DFT results

Formula  Space group  System  Method  Remark  Result  measured
WMoS4  P-3m1  (0001) surface  r2SCAN+rVV10  -  VBM depth below vacuum 5.48 eV  -
AlB2-type ScB$_{2}$  P6/mmm, No. 191  -  GGA-PBEsol  -  electron-phonon resistivity at 300 K 7.6 μΩ·cm  resistivity 15 μΩ cm (295 K)
GaP  Pnnm  -  r²SCAN  -  volume 20.6 Å³ per atom  GaP (F-43m): volume 20.24 Å³/atom (diffraction)
ScVCoB6  Pbam  (041) surface, no spin  r²SCAN  -  surface formation energy 2.38 J/m2  -
rhombohedral LiGaAlSiSb  R3m, No. 160  (0001)-oriented surface  r²SCAN  may be polar  surface formation energy 0.85 J/m2  -
orthorhombic SrScO(BO$_{3}$)  Pnma, No. 62  -  r²SCAN  -  net magnetic moment μ 0.00 μB/atom  -
rhombohedral In$_{2}$Sn$_{2}$Sb$_{3}$  R$\bar{3}$m, No. 166  -  rev-vdW-DF2  -  formation energy per atom -0.03 eV atom⁻¹  -
rhombohedral MoO$_{3}$  R3c, No. 161  -  r2SCAN+rVV10  -  formation energy per atom -2.08 eV atom⁻¹  MoO3 (Pnma): formation enthalpy -180 kcal/mol
Ca6HfO8  Fm-3m  -  r²SCAN  -  net magnetic moment μ 0.00 μB/atom  -
monoclinic Tl$_{2}$In  P2$_{1}$/m, No. 11  -  optB86b-vdW  -  volume 28.8 Å³ per atom  -
orthorhombic K$_{2}$Mg$_{3}$Te$_{4}$  C222, No. 21  -  r2SCAN+rVV10  -  volume 34.0 Å³ per atom  -
orthorhombic ZnBe$_{2}$Te$_{3}$  Imm2, No. 44  -  r2SCAN+rVV10  -  density 5.34 g/cm^3; energy above the lowest-energy combination of other phases 9 meV/atom; cohesive energy E$_{c}$ 3.30 eV atom⁻¹  -